Computed values

Compound, Symmetry, System, Functional, Remark, Result, measured
Ba2Ga6O11, Pnnm, -, r2SCAN, -, formation energy per atom -2.37 eV per atom, -
Na2HgSiTe4, C2, -, r²SCAN+rVV10, -, ρ_calc 5.08 g/cm³; signed distance to the hull of all other phases (positive above) 45 meV/atom; energy of cohesion 2.73 eV per atom, -
Tl16Hg7TaTe16, P1, -, r²SCAN+rVV10, -, ρ_calc 8.58 g/cm³; signed distance to the hull of all other phases (positive above) 56 meV/atom; energy of cohesion 2.52 eV per atom; electronic density of states at the Fermi level N(E_F) 0.00 per eV per atom, -
indium gallium aluminum oxide (InGaAl2O6), Cm, -, r²SCAN+rVV10, -, G 79 GPa; modulus of elasticity 206 GPa, -
Dy-Pd-Cd compound DyPdCd2, Cmcm, (131) surface plane, r2SCAN, -, E_surf 1.12 J/m2, -
bismuth ruthenium oxide (Bi3RuO7), C2221, -, HSE06, -, theoretical min. direct gap 1.10 eV, -
La5IrSe4, I4/m, (110) surface, r2SCAN, -, E_vac − E_F 2.59 eV, -
gallium molybdenum oxide (Ga2MoO6), P42/mnm, -, r²SCAN+U+rVV10, -, ρ_calc 5.97 g/cm³; signed distance to the hull of all other phases (positive above) 46 meV/atom, -
CaHfS3, Pnma, -, r2SCAN, -, magnetic moment per atom 0.00 μ_B/atom, -
terbium tantalum carbide (Tb2Ta2C3), C2/m, -, r2SCAN, -, cell volume per atom 15.7 Å³/atom, -
scandium iridium boride (ScIr3B), Pm-3m, -, r2SCAN, -, ρ_calc 15.05 g/cm³; signed distance to the hull of all other phases (positive above) 92 meV/atom; energy of cohesion 7.02 eV per atom; electronic density of states at the Fermi level N(E_F) 0.42 per eV per atom, -
hexagonal Pd2Ge, -, B at an interstitial site, r2SCAN, -, B binding energy (one added atom) -1.10 eV; partial atomic volume of a single added B atom 9.8 Å^3; change in total magnetization of the cell upon insertion of one B atom 0.00 μB, -
LaPd2Al10, Fmmm, interstitial N, r2SCAN, -, N binding energy (one added atom) 1.84 eV; partial atomic volume of a single added N atom 1.4 Å^3; change in total magnetization of the cell upon insertion of one N atom 0.00 μB, -
hafnium rhenium silicide (HfReSi), P-62m, (11-21) surface plane, r2SCAN, -, E_surf 2.72 J/m2, -
Sr2MgTeO6, C2/m, (110) surface plane, r2SCAN, may be polar, E_surf 2.09 J/m2, -
orthorhombic LaFeO3, Pnma, -, r2SCAN, -, formation energy per atom -2.79 eV per atom, "formation enthalpy = -1374 kJ/mol, or -2.848 eV/atom (298 K)"